First-principles data

Calculations on rhombohedral ordered Cs₀.₅Rb₀.₅H (R-3m, no. 166) with MACE-MPA-0 (machine-learned potential) yield a heat of formation of -0.2 eV atom⁻¹. With revPBE, we obtain for tetragonal ZrSnTe (P4/nmm, no. 129) (remark: doubtful) a density of states within about 0.4 eV of the Fermi energy of 0.253 states/eV per atom. Calculations on F-site Cl in rhombohedral Sc₂H₃F₃ (R32, no. 155) (on 1 of 12 sublattice sites) with SevenNet-l3i5 (machine-learned potential) yield a substitutional energy of 2.6 eV. With PBE0@PBE, we obtain for a nanosheet of CdI2-type HfSe₂ (4-layer stack) a calculated lowest direct bandgap of 3.019 eV. Measurements on bulk HfSe2 (1T, P-3m1) find a smallest direct gap of 2.02 eV (reflectivity). Calculations on 2H-CuInO₂(11-20) (P6₃/mmc, no. 194) (5.0-Å-thick slab) with MACE-MPA-0+D3(BJ) (machine-learned potential) yield a surface formation energy of 1.1 J/m². With r2SCAN meta-GGA, we obtain for a neutral Si vacancy in rhombohedral AlNbCSi (R3m, no. 160) (supercell size: 28 atoms, reference: pure elements) (remark: doubtful: it includes the strain energy of another functional's geometry) a ΔE_f of 1.5 eV. With DFT (PBE), we obtain for MgCuO2 (Pmn21) a total magnetic moment per atom of 0.2 μ_B/atom. Calculations on monoclinic ordered TiSnS₃.₅Te₀.₅ (Pm, no. 6) with PBE+D3(BJ) (remark: doubtful) yield a density of states within about 0.4 eV of the Fermi energy of 0.166 states/eV per atom. With DFT-LDA, we obtain for a sheet of SnZnS2 (R3m) (1 layer) a calculated E_g of 1.6 eV. With HSE06 hybrid DFT, we obtain for trigonal In₂AlP₃(11-20) (P3m1, no. 156) (4.1-Å-thick slab) an ionization potential (IP) of 6.1 eV. Calculations on Si-site Al (site 1 of 8) in monoclinic ordered Ge₀.₂Si₀.₈ (Cm, no. 8) (on 1 of 24 sublattice sites) with MACE-MPA-0 (machine-learned potential) yield a substitutional energy of 0.5 eV. With r2SCAN+rVV10, we obtain for tetragonal Co₂NiSi₆(100) (I4/mmm, no. 139) (7.5-Å-thick slab) (remark: doubtful: it includes the strain energy of another functional's geometry) a surface formation energy of 2.1 J/m². With r2SCAN meta-GGA, we obtain for Ba-site Sr in ThCr2Si2-type BaRh₂As₂ (on 1 of 5 sublattice sites) a lattice parameter a of 4.049 angstrom, a lattice constant c of 12.90 angstrom, an average nearest-neighbor distance at the 20-coordinate dopant site of 3.689 angstrom and a lattice volume change on a per-atom basis of -1.176 %. Calculations on hexagonal ScIn₃C₃(11-20) (P-6m2, no. 187) (7.6-Å-thick slab) with r2SCAN meta-GGA yield a vacuum work function of 3.7 eV. With PET-MAD-S 1.6 (machine-learned potential), we obtain for monoclinic Mg₁₆In₂Al₃Sn₃ (C2, no. 5) (two dopants in close proximity) a pair interaction energy (negative = attractive) of 0.085 eV. Calculations on rhombohedral ordered InAl₀.₅Ga₀.₅O₃ (R3, no. 146) with DFT (PBEsol) yield a cell volume per atom of 11 Å^3/atom.